BeMn2N3 (space group I-4m2, tetragonal) | r²SCAN+rVV10 | calculated energy band gap 0.0 eV
HgAs2 (space group Pna21) | HSE | calculated energy band gap 1.0 eV
N3NbZr (space group R-3, rhombohedral) | DD-r²SCANH with spin-orbit coupling | calculated energy band gap 2.3 eV
CaMg2F6 (space group P-31m) | HSE | calculated energy band gap 9.5 eV
I2O5 (space group Pc) | HSE | calculated energy band gap 4.5 eV
Cl6Cs2LiSc (space group Fm-3m, cubic) | PBE0 | calculated energy band gap 6.2 eV
Co4SbTh (space group F-43m, cubic) | r²SCAN | calculated energy band gap 0.0 eV
BiKP2S6 (space group P21, monoclinic) | HSE | calculated energy band gap 3.1 eV; vs measured: band gap 2.3 eV (powder, 295 K, UV-vis diffuse reflectance)
bromide of Millon's base (space group P63/mmc, hexagonal) | HSE | calculated energy band gap 2.1 eV
Mn4Sc3N8 (space group R-3m) | r²SCAN | calculated energy band gap 0.0 eV
defect chalcopyrite cadmium aluminum selenide (space group I-4, tetragonal) | HSE | calculated energy band gap 3.1 eV; vs measured: band gap 3.08 eV (13 K, optical energy gap)
Fe2Ga5Cl9 (space group I4mm) | r²SCAN+rVV10 | calculated energy band gap 0.8 eV